Calculated properties

- BaPbSn2O6 (space group R32): SevenNet-l3i5 (machine-learned potential) volume 14.4 Å³/atom
- H3PS4 (space group Cm): RPA@r2SCAN energy of formation -0.23 eV/atom
- β-Mo2N, +2.4% uniaxial strain along [110]: r²SCAN (remark: doubtful: two programs disagree under PBEsol) extinction coefficient at 589 nm 3.513, extinction coefficient at 193 nm 2.483
- LaRhGa (space group P-62m): GGA-PBEsol energy of formation -0.79 eV/atom
- HfIrPd (space group Cmcm): HSE (remark: without LO-TO splitting) top optical phonon 248 cm-1
- SbGa3P2As2 (space group R3m): GFN1-xTB (tight binding) volume 24.3 Å³/atom
- Ge6Se5Te (space group C2/m), +1.5% uniaxial strain along [100]: PET-MAD-S 1.6 (machine-learned potential) energy relative to the unstrained cell 0.875 meV/atom, uniaxial stress, positive in tension 0.771 GPa
- LuTlSe2 (space group R-3m): GGA-PBEsol shear modulus (Hill average) 27.67 GPa, Young's modulus (Hill average) 69.33 GPa, elastic constant C11 82.61 GPa, elastic constant C12 22.65 GPa, elastic constant C13 31.66 GPa
- Cs2RbFeF6 (space group I4/m): PET-OMat-S (machine-learned potential) bulk modulus 31 GPa
- HfTiGe2O8 (space group I-4), +0.8% biaxial strain in the (001) plane: GGA-PBEsol volume 9.9 Å³/atom
- PtNi3Si2 (space group P-6m2), at 1.5 GPa: HSE12 density of states within about 0.2 eV of the Fermi level 0.285 states/eV per atom
- V5Co (space group Cmmm), -0.75% biaxial strain in the (001) plane: r²SCAN calculated band gap 0.00 eV
- rock salt PbTe: rSCAN volume 34.8 Å³/atom; vs measured: volume = 29.18 Å³/atom (diffraction)
- K2TaAlO6 (space group P4/mmm), P4/mmm order with 67% unlike pairs: MACE-MPA-0 (machine-learned potential) volume 12.5 Å³/atom
- Rh2CuNiAl2 (space group Cmcm): PET-OMat-S (machine-learned potential) energy of formation -0.28 eV/atom
- CsRbCu2F6 (space group I422), at 6 GPa: r2SCAN+SOC volume 13.5 Å³/atom
- AsS (space group C2/c): rev-vdW-DF2 shortest distance from As to its first shell of neighbours 2.272 Å, longest distance from As to its first shell of neighbours 2.281 Å
- La2TeS (space group R-3m): GGA-PBEsol density 6.406 g/cm³, mean distance to the nearest neighbour 2.976 Å, lattice constant a 4.263 Å, lattice constant c 21.61 Å, mean distance from the La site to its 3 nearest neighbours 2.893 Å
- Cd4ZnS5 (space group I-4m2), -2.4% biaxial strain in the (001) plane: GGA-PBEsol median energy of the optical transitions 5.667 eV, energy relative to the unstrained cell 5.289 meV/atom, mean in-plane stress, positive in tension -1.407 GPa
- Al2B2P3Sb (space group R3m): r²SCAN mean electron mass 0.36 m_e
- Hg2Sn2AsSb3 (space group Amm2): GGA-PBEsol density of states within about 0.4 eV of the Fermi level 0.260 states/eV per atom, energy relative to the C2 order 32.35 meV/atom
- CaNiBr6 (space group R-3): r²SCAN (remark: doubtful) hole mass (harmonic mean over directions) 2.294 m_e
- TiAuAl (space group P6_3/mmc), +1.5% biaxial strain in the (10-10) plane, other dimensions held: LDA density of states within about 0.2 eV of the Fermi level 0.987 states/eV per atom
- MoP2 (space group Cmc2_1), +1.5% uniaxial strain along [100]: HSE calculated band gap 0.00 eV; vs measured: unstrained MoP2 (orthorhombic Cmc21): band gap = 0 eV (metallic, no gap)